First-principles data

At the r2SCAN+rVV10 level, alpha-As shows an average volume per atom of 22 Å^3/atom. Experiment gives it a volume of 21.30 Å³/atom (4 K, diffraction).